{"formula": "γ-yttrium pyrosilicate(010) slab", "case": "16.2 Å slab", "xc": "HSE06@PBE", "ionization energy [eV]": 7.74}
{"formula": "InGaO3", "sg": "R3c, rhombohedral", "experiment": "InGaO3 (β-Ga2O3 type, C2/m): band gap = 3.3 eV (approximate)", "xc": "HSE06@PBE", "calculated widest gap near the Fermi level [eV]": 3.292, "calculated gap between filled and empty levels [eV]": 3.292}
{"formula": "PbBi(110) slab", "sg": "P4/mmm, tetragonal", "case": "15.0 Å slab", "xc": "PW91", "remark": "doubtful: it includes the strain energy of another functional's geometry", "surface energy [J/m²]": 0.35}
{"formula": "ordered MgSe0.25Te0.75(010) slab", "sg": "Cm, monoclinic", "case": "4.5 Å slab", "xc": "GGA-PBE", "mean distance to the nearest neighbour [Å]": 2.635, "distance between the film's outermost nuclei [Å]": 3.111, "shortest distance between two atoms [Å]": 2.522}
{"formula": "Au2Cu5", "sg": "C2/m", "xc": "GGA-PBEsol", "lattice constant a [Å]": 8.704, "lattice constant b [Å]": 2.719, "lattice constant c [Å]": 7.778, "density [g/cm³]": 12.86, "mean distance to the nearest neighbour [Å]": 2.548, "β of the conventional cell [°]": 93.22}
{"formula": "orthorhombic chromium monoboride(001) slab", "case": "5.8 Å slab", "xc": "GGA-PBEsol", "mean distance to the nearest neighbour [Å]": 1.927, "distance between the film's outermost nuclei [Å]": 4.354, "shortest distance between two atoms [Å]": 1.746}
{"formula": "YRu3B2", "sg": "P6/mmm", "case": "neutral Ru vacancy, 36-atom cell", "xc": "GGA-PBEsol", "density of states within about 0.4 eV of the Fermi level [states/eV per atom]": 0.645}
{"formula": "HfZr2TiS8", "sg": "Amm2, orthorhombic", "xc": "HSE06 hybrid DFT", "calculated band gap [eV]": 1.67}
{"formula": "ordered Mg0.5Zn0.5", "case": "(100)-oriented film, ~8 Å thick ({11-20} of the parent hexagonal lattice), outermost Mg replaced by In", "xc": "AM05", "work function [eV]": 3.84}
{"formula": "CdHfAs2O8", "sg": "I-4m2, tetragonal", "xc": "MACE-MPA-0 (machine-learned potential)", "elastic constant C44 [GPa]": 47.77}
{"formula": "La2HfTiO7", "sg": "Imma, orthorhombic", "xc": "r2SCAN meta-GGA", "remark": "doubtful", "electron effective mass [electron masses]": 1.66}
{"formula": "ZrO2", "sg": "P42/nmc", "case": "(100) surface, 9.1 Å film", "experiment": "ZrO2 (tetragonal, P42/nmc): smallest direct gap = 5.87 eV (film, nanostructure, 5 nm layers in Al2O3 nanolaminate, Al2O3 absorption subtracted, optical transmission and reflection)", "xc": "r2SCAN meta-GGA", "calculated smallest direct gap [eV]": 3.511}
{"formula": "Ti2SiGe", "sg": "C2/m", "case": "(100) surface, 8.7 Å film", "xc": "WC", "density of states within about 0.2 eV of the Fermi level [states/eV per atom]": 0.703}
{"formula": "InGaPAs", "sg": "Pmm2", "case": "Zn substituting for Ga, under -1% of biaxial strain in the (100) plane ({100} on the underlying tetragonal axes), 1 in 8", "xc": "GGA-PBE", "lattice constant a [Å]": 4.097, "lattice constant b [Å]": 4.129, "lattice constant c [Å]": 5.821, "mean distance from the doped site to its 4 nearest neighbours [Å]": 2.442, "change in volume per atom [%]": -0.149}
{"formula": "ordered Mo0.5W0.5Se3", "sg": "P4cc, tetragonal", "xc": "GFN1-xTB (tight binding)", "electron effective mass [electron masses]": 1.24}
{"formula": "NiFe(100) slab", "sg": "C2, monoclinic", "case": "6.0 Å slab", "xc": "GGA-PBEsol", "remark": "doubtful", "spin polarisation near the Fermi level [%]": -58.71}
{"formula": "Cu", "sg": "Fm-3m", "case": "(311) surface, 10.7 Å film", "experiment": "bulk Cu (Fm-3m): band gap = 0 eV (a metal, no gap)", "xc": "GGA-PBE", "calculated band gap [eV]": 0.00}
{"formula": "chalcopyrite copper gallium selenide", "case": "Mn at the Cu position, biaxial ε_∥ = -1.6% on (001), doping level 1/8", "xc": "GGA-PBE", "net spin moment of the cell [μB]": 4.073, "largest spin moment on one atom [μB]": 3.709}
{"formula": "YSc5N6", "sg": "P-3m1, trigonal", "xc": "revTPSS", "density of states within about 0.4 eV of the Fermi level [states/eV per atom]": 0.036}
{"formula": "BaSrZrTiO6", "sg": "I-4, tetragonal", "xc": "GGA-PBEsol", "remark": "doubtful: the cell and its end members may not have kept one structure", "energy of mixing from BaSrZr2O6 and BaSrTi2O6 in the I-42m structure [meV/atom]": 5.081}
{"formula": "Ba2SrCo3O6", "sg": "C2, monoclinic", "xc": "r2SCAN meta-GGA", "magnetic moment [μB per atom]": 0.75}
{"formula": "SnSi2Ge3", "sg": "P3m1", "xc": "PET-OMat-S (machine-learned potential)", "lowest optical phonon at the zone centre (negative if imaginary) [cm⁻¹]": 47.94}
{"formula": "Hf2RuNi(110) slab", "sg": "P4/mmm, tetragonal", "case": "9.1 Å slab", "xc": "RPBE", "density of states within about 0.2 eV of the Fermi level [states/eV per atom]": 0.827}
{"formula": "LaAuAl3", "sg": "I4mm", "case": "Si substituting for Al (4-fold site), 1 in 15", "xc": "revPBE", "density of states within about 0.4 eV of the Fermi level [states/eV per atom]": 0.269}